Computed values

Task: estimate the OFR2 result for MoP2 (space group C2/m).
Answer: DOS within ~0.2 eV of EF 0.247 states/eV per atom

Task: estimate the HISS result for Au8 In1 Sn2 (space group C2/m, No. 12) (-2.25% biaxial strain in the (001) plane).
Answer: DOS within ~0.4 eV of EF 0.272 states/eV per atom

Q: What does HSE06+D3(BJ) give for Nb2 Pt1 S10 Sn2 (space group P-3m1, No. 164) (at 2 GPa)?
A: The DOS within ~0.4 eV of EF is 0.201 states/eV per atom.

Q: What does PBEsol give for O2 Rb1 Sm1 (space group R-3m, No. 166)?
A: The unit-cell parameter a is 3.557 Å, the lattice parameter c is 19.28 Å, the density is 6.317 g/cm3 and the average nearest-neighbor distance is 2.492 Å.
Measurements on it find a = 3.595, c = 19.55 Å (diffraction).

Task: estimate the PET-OMat-S (machine-learned potential) result for In2 Pd4 Sb2 Ti3 Zr1 (space group C2, No. 5).
Answer: mean atomic volume 20.4 Å^3/atom

Task: estimate the GLLB-SC result for AlGaS2Se (space group Cmc21) (+0.8% biaxial strain in the (010) plane).
Answer: electron effective mass 0.44 m_e

Q: What does OFR2 give for Fe2 Pt1 Ti3 (space group P4/mmm, No. 123)?
A: The formation enthalpy is -0.55 eV/atom.

Q: What does HSE06+D3 give for TaNb2Se6H3 (space group Cm) (Cm order with 67% unlike pairs)?
A: The mean atomic volume is 16.7 Å^3/atom.

Task: estimate the PBEsol result for Cl6 In1 Lu1 Pb1 (space group P312, No. 149).
Answer: formation enthalpy -1.58 eV/atom

Task: estimate the MACE-MPA-0 (machine-learned potential) result for Ba2 C3 (space group Pnnm, No. 58) (remark: doubtful).
Answer: G_Hill 13.46 GPa, modulus of elasticity (Hill average) 36.24 GPa, Poisson's ratio (Voigt–Reuss–Hill average) 0.346, speed of sound (longitudinal, polycrystalline) 3.595 km s⁻¹, vt (polycrystal) 1.742 km s⁻¹ and Debye temperature ΘD from the average sound velocity 204.2 K

Task: estimate the LDA (VWN) result for LaGaO3 (space group Pm-3m).
Answer: theoretical energy gap 3.34 eV
In the lab, LaGaO3 (orthorhombic perovskite, Pnma) shows a band gap of 4.4 eV.

Q: What does PBEsol+DMFT give for Au2Mn (space group I4/mmm)?
A: The max. long-lived d moment (PM state) is 3.901 Bohr magnetons and the largest equal-time local magnetic moment of any d shell is 3.988 Bohr magnetons.

Task: estimate the vdW-DF3-opt1 result for La5 Sb8 Y3 (space group R-3m, No. 166) (+2.25% biaxial strain in the (0001) plane).
Answer: mean atomic volume 32.6 Å^3/atom

Q: What does PET-OMat-S (machine-learned potential) give for Au3 Bi1 Te4 (space group C2/m, No. 12)?
A: The mean atomic volume is 28.1 Å^3/atom.

Task: estimate the PBEsol+SOC result for Mn1 Pd6 Ti1 (space group P4/mmm, No. 123) (at 10 GPa).
Answer: theoretical energy gap 0.00 eV

Task: estimate the rVV10 result for C2H8ClNOPb (space group P-1, No. 2).
Answer: G_Hill 3.84 GPa, modulus of elasticity (Hill average) 10.10 GPa and Poisson's ratio (Voigt–Reuss–Hill average) 0.317

Q: What does PBEsol give for Co5 Pt6 (space group Immm, No. 71) (remark: without LO-TO splitting)?
A: The highest Γ-point phonon frequency is 280 cm-1.

Q: What does GW (G₀W₀@r²SCAN) give for Cd1 Cl6 K2 Sn1 (space group R3, No. 146)?
A: The theoretical Eg^dir is 4.698 eV.

Q: What does v2-sregTM give for Ni1 Pd1 Sn1 Y2 (space group Imm2, No. 44)?
A: The DOS within ~0.2 eV of EF is 0.618 states/eV per atom.

Task: estimate the HSE06 result for NbV2CrN4 (space group Cmmm) (remark: doubtful).
Answer: DOS within ~0.2 eV of EF 0.184 states/eV per atom, DOS spin polarization near EF -34.90 % and maximum local spin moment 2.580 Bohr magnetons

Q: What does MN12-SX give for Al4 Ge1 S10 Zr1 (space group Amm2, No. 38) (+1% biaxial strain in the (100) plane)?
A: The theoretical Eg^dir is 1.414 eV.

Q: What does OFR2 give for Au1 Ni2 Sn2 (space group P3m1, No. 156)?
A: The formation enthalpy is -0.19 eV/atom.

Task: estimate the HSE06 result for S2 Sb1 Sn1 Y4 (space group P2/m, No. 10) (-2.4% biaxial strain in the (010) plane).
Answer: theoretical energy gap 0.00 eV

Task: estimate the HSE06 result for TiSiC2 (space group P63mc) (+2.4% shear strain between [0001] and [11-20]).
Answer: theoretical energy gap 1.87 eV